DFT results

Crystal  Symmetry  Case  Functional  Remark  Result  measured
lanthanum niobate (LaNbO₄)  P2₁  -  r²SCAN  doubtful: it includes the strain energy of another functional's geometry  formation energy -3.33 eV per atom  -
ordered GeSe₀.₅Te₀.₅  Cm  under uniaxial strain of +1.5% in the [010] direction, other dimensions fixed  r²SCAN  -  mean distance to the nearest neighbour 2.667 Å; shortest distance from Te to its first shell of neighbours 2.786 Å; longest distance from Te to its first shell of neighbours 3.414 Å  -
V₃In₃N₈  Pm  (001) biaxial strain, ε = +3.6%  GGA-PBE  doubtful  mean electron effective mass 0.96 electron masses  -
Lu2MnS4  Fd-3m  +0.5% uniaxial strain along [110]  GGA-PBEsol  -  density 5.696 g/cm³; mean distance to the nearest neighbour 2.468 Å; shortest distance from S to its first shell of neighbours 2.395 Å; longest distance from S to its first shell of neighbours 2.651 Å; mean transverse strain -0.165 %  unstrained Lu2MnS4 (spinel, Fd-3m): density 5.44 g/cm³
α-VSO₅  -  FM  r²SCAN+rVV10  -  largest spin moment on one atom 1.048 μB  -
kagome Sn₆Mn₆Lu  -  (10-11)-layered antiferromagnetic order  GGA-PBE  -  density of states within about 0.4 eV of the Fermi level 0.873 states/eV per atom; largest spin moment on one atom 3.020 μB; energy relative to the ferromagnetic start 112.6 meV per Mn atom  Sn6Mn6Lu (P6/mmm): ordered moment 2.15 μB (for Mn, roughly, at 2 K, by neutron diffraction)
ordered Rb₀.₅K₀.₅AlH₄  Cmmm  -  LDA  -  theoretical smallest direct gap 1.925 eV  -
MnNa₆Te₄  P6₃mc  FM  GGA-PBEsol  -  formation energy -0.75 eV per atom  -
Hf5ZrN6  P-6m2  -3% biaxial strain in the (0001) plane  GGA-PBEsol  -  volume 11.0 Å³ per atom  -
ordered HfSn₀.₅Si₀.₅O₄  I-4m2  -  HSE  -  theoretical smallest direct gap 5.348 eV  -
A15 Cr₃Ge  -  -  GGA-PBEsol  -  density of states within about 0.2 eV of the Fermi level 0.786 states/eV per atom  -
HfAl₂CaO₆  Imm2  -  GGA-PBEsol  -  theoretical band gap 4.20 eV  -
ordered Cd₀.₅Zn₀.₅Te  P3m1  -  GGA-PBE  -  hole mass (harmonic mean over directions) 0.182 m_e  -
Sn₂In₂Ag  I4/mmm  uniaxial strain ∥ [110]: +2%  LDA  -  density of states within about 0.2 eV of the Fermi level 0.411 states/eV per atom  -
Sn₂Cu₂AgPd₃  Pm  (001) biaxial strain, ε = -0.8%  GGA-PBE  -  density of states within about 0.2 eV of the Fermi level 0.377 states/eV per atom; energy relative to the unstrained cell 0.924 meV/atom; mean in-plane stress, positive in tension -1.050 GPa  -
Zn₂Cd₃MgS₆  P3m1  -  GGA-PBE  -  volume 23.5 Å³ per atom  -